DFT results

marcasite ruthenium diphosphide, -3% biaxial strain in the (100) plane
functional: GGA-PBEsol
average volume per atom: 13.7 Å³ per atom
experiment: unstrained RuP2 (Pnnm): volume 14.42 Å³/atom (diffraction)